Computed values

Crystal; Space group; experiment; Functional; Elastic Debye temperature θD [K]
Al2CS; P-4m2; -; PBEsol; 665.6
CoBiSe; Pmn21; -; PBEsol; 305.6
AlSc4InN6; P3m1; -; PBEsol; 786.9
alpha-gallium(III) oxide; -; Ga2O3 (C2/m): Debye temperature = 562 K (single crystal, from elastic constants measured by resonant ultrasound spectroscopy); PET-OMAD-S (machine-learned potential); 593.1
Ba3SrSi2S8; C2; -; PBEsol; 239.4
NaCaP; P-62m; -; PBEsol; 440.7
BaSrMoWO8; I-4m2; -; PBEsol; 253.8
InAl3As4; Pm; -; PET-OMAD-S (machine-learned potential); 316.1